DFT results

At the PET-OMat-S (machine-learned potential) level, rhombohedral Co3GeRuSi3 [R3, No. 146] shows an atomic volume of 11.9 A^3/atom.

At the PBEsol level, γ-nickel shows an atomic volume of 10.4 A^3/atom. When it is measured, the volume is 10.94 Å³/atom (diffraction).

According to PBEsol, monoclinic B8CoMn [P2/m, No. 10] (biaxially strained by +3% in the (001) plane) has a computed band gap of 0.00 eV.

According to LDA, AlZrTaC3 [C2/m] has an electronic DOS in a window of about ±0.4 eV centered on the Fermi energy of 0.225 states/eV per atom.